DFT results

IrPY [P2$_{1}$3] | r2SCAN | plasma frequency: 0.97 eV | root-mean-square Fermi velocity: 2.15 ×10⁵ m/s | resistivity–mean free path product (ρλ): 132 ×10⁻¹⁶ Ω m²
Ca$_{3}$Ni$_{6}$Pd$_{2}$Pt [R-3m] | r2SCAN | electronic density of states N(E$_{F}$) with SO coupling: 0.57 per eV per atom
Ir$_{2}$Ni$_{3}$Zn$_{2}$ [C2/m] | r2SCAN | NN Zn–Zn separation: 2.54 Å | closest Ni–Ir contact distance: 2.55 Å | closest Ni–Zn contact distance: 2.57 Å
NiY$_{2}$ [C2/m] | r2SCAN | electron occupation of the 4d subshell per yttrium atom: 2.1 | centroid of the occupied Y 4d PDOS (E$_{F}$ = 0): -1.52 eV | electron occupation of the 3d subshell per nickel atom: 8.9 | centroid of the occupied Ni 3d PDOS (E$_{F}$ = 0): -1.97 eV
C11H12O5 [P1] | r2SCAN | r2SCAN band gap without spin-orbit coupling: 3.74 eV
La2RhAg [P21/m] | r2SCAN | ε″ (interband, 0.5 eV): 82 | ε″ (interband, 0.75 eV): 34 | ε″ (interband, 1 eV): 21 | ε″ (interband, 1.25 eV): 17 | ε″ (interband, 1.5 eV): 19 | ε″ (interband, 2 eV): 18
RhSZr$_{3}$ [Cmcm] | r2SCAN (remark: metallic, and in good metals electrons carry most of the heat) | ratio of bulk to shear moduli (K/G): 2.19 | longitudinal wave velocity: 5.66 km s⁻¹ | shear wave velocity: 3.01 km s⁻¹ | mean sound velocity v$_{m}$: 3.37 km s⁻¹ | θ$_{D}$: 372 K | minimum lattice thermal conductivity κ$_{min}$: 0.89 W/(m K)
KScTeSe [R3m] | HSE06 | theoretical smallest direct band-gap energy E$_{g}$,dir: 2.37 eV | bandgap calculated with spin–orbit coupling (SOC): 1.36 eV | theoretical direct band gap with SOC: 2.09 eV
Ba$_{3}$Ga$_{3}$In$_{2}$ [P6$_{3}$/mmc] | r2SCAN | L* (CIELAB colour): 79 | a* value: -4 | CIELAB b*: 1 | chroma C*: 4
Ag$_{2}$CuF$_{8}$La [P-1] | r2SCAN+U | mean atomic volume: 14.5 Å^3/atom
MAB phase Mo2AlB2 [Cmmm] | r2SCAN | formation enthalpy: -0.48 eV/atom
La$_{6}$SiSn$_{2}$ [Amm2] | r2SCAN | N_5d(E$_{F}$) of La in states/(eV·La atom): 0.79 | N_4f(E$_{F}$) of La in states/(eV·La atom): 0.082 | N_5s(E$_{F}$) of Sn in states/(eV·Sn atom): 0.007 | N_5p(E$_{F}$) of Sn in states/(eV·Sn atom): 0.21 | N_3p(E$_{F}$) of Si in states/(eV·Si atom): 0.21
IrO$_{6}$Pb$_{2}$ [Pnnm] | HSE06 | theoretical smallest direct band-gap energy E$_{g}$,dir: 0.33 eV
InLaTe$_{2}$ [R-3m] | r2SCAN+rVV10 | ratio of bulk to shear moduli (K/G): 1.69 | longitudinal wave velocity: 3.07 km s⁻¹ | shear wave velocity: 1.76 km s⁻¹ | mean sound velocity v$_{m}$: 1.96 km s⁻¹ | θ$_{D}$: 176 K | minimum lattice thermal conductivity κ$_{min}$: 0.33 W/(m K)
CaCu$_{3}$S$_{3}$ [R-3] | r2SCAN | ρλ along the worst axis: 58.6 ×10⁻¹⁶ Ω m²
Ca$_{3}$Pd$_{5}$Zn$_{2}$ [P4/mbm] | r2SCAN | electron occupation of the 4d subshell per palladium atom: 9.6 | centroid of the occupied Pd 4d PDOS (E$_{F}$ = 0): -2.89 eV | electron occupation of the 3d subshell per zinc atom: 10 | centroid of the occupied Zn 3d PDOS (E$_{F}$ = 0): -7.49 eV
ordered EuNi$_{2}$Ge$_{0.5}$Si$_{1.5}$ [P4mm] | r2SCAN | theoretical bandgap energy: 0.00 eV
Al$_{3}$Ba$_{2}$In$_{4}$Zn [P-4m2] | r2SCAN | electronic DOS at the Fermi energy: 0.31 per eV per atom
ScIr3Al2 [P4/mmm] | r2SCAN | Bader volume averaged over Sc sites: 9.2 Å3 | Bader volume averaged over Ir sites: 22.9 Å3 | Bader volume averaged over Al sites: 4.4 Å3
SrCeNi2P2 [P-3m1] | HSE06 | maximum absolute local magnetic moment on Ce (atomic-sphere integration): 0.44 μB | maximum absolute local magnetic moment on Ni (atomic-sphere integration): 0.22 μB
Ba2OF2 [Ibam] | r2SCAN | shear modulus μ: 13.1 GPa | Young's modulus: 35.2 GPa | Poisson's ratio (μ): 0.34 | calculated density: 4.62 g/cm^3 | incompressibility K: 29.8 GPa | A^U: 2.5
LuNiC2 [Amm2] | r2SCAN (remark: metallic, and in good metals electrons carry most of the heat) | ratio of bulk to shear moduli (K/G): 1.63 | longitudinal wave velocity: 5.88 km s⁻¹ | shear wave velocity: 3.42 km s⁻¹ | mean sound velocity v$_{m}$: 3.79 km s⁻¹ | θ$_{D}$: 501 K | minimum lattice thermal conductivity κ$_{min}$: 1.4 W/(m K) [measured: LuNiC2 (monoclinic CDW superstructure, Cm): Debye temperature 500 K (single crystal, calorimetric, low temperature specific heat)]
AgMg$_{4}$Zn [I422] | r2SCAN | formation enthalpy: -0.11 eV/atom
I$_{4}$MgMn [R-3m] | r2SCAN+U+rVV10 | effective valence band density of states (300 K): 1.3e+20 per cm³ | splitting between the top valence band and the next same-spin band: 0.00 eV | energy offset to the valence-band maximum of the other spin channel: 0.43 eV
C$_{8}$H$_{8}$O$_{2}$S$_{2}$ [P-1] | r2SCAN+rVV10 | electron band mass: 3.90 m₀
Nb$_{6}$S$_{8}$Sn [P-3] | r2SCAN | main component V$_{zz}$ of the EFG tensor at Sn: -44.1 ×10²¹ V/m² | η$_{Q}$(Sn): 0.00 | main component V$_{zz}$ of the EFG tensor at Nb: -2.01 ×10²¹ V/m² | η$_{Q}$(Nb): 0.84 | absolute value of eQV_zz/h at the niobium nucleus: 15.6 MHz | highest pure quadrupole resonance frequency of niobium: 2.44 MHz
Br$_{5}$PRb$_{2}$ [I4mm] | r2SCAN+rVV10 | ΔE(VB1–VB2): 0.79 eV
Ca6P2NCl3 [C2/m] | r2SCAN | electron band mass: 0.61 m₀
Ca3Mn2O7 [I4/mmm] | r2SCAN+U | in-plane (ab) hole effective mass: 2.5 m₀ | hole effective mass along c: 1.1 m₀
KLiO$_{3}$Pb [P2$_{1}$/m] | r2SCAN shifted to the HSE06 gap | 589 nm refractive index for polarization 29° off the c-axis: 1.89 | index of refraction along b at a wavelength of 589 nm: 2.03 | index of refraction at 47° to the a-axis for a wavelength of 589 nm: 2.07
MoO$_{6}$Sr$_{2}$V [Cmmm] | HSE06 | maximum absolute local magnetic moment on V (atomic-sphere integration): 0.90 μB | maximum absolute local magnetic moment on Mo (atomic-sphere integration): 0.87 μB
Cd$_{3}$Cl$_{8}$Sn [R-3m] | r2SCAN+rVV10 shifted to the HSE06 gap | ordinary refractive index at 589 nm: 2.01 | index of refraction along c at a wavelength of 589 nm: 1.94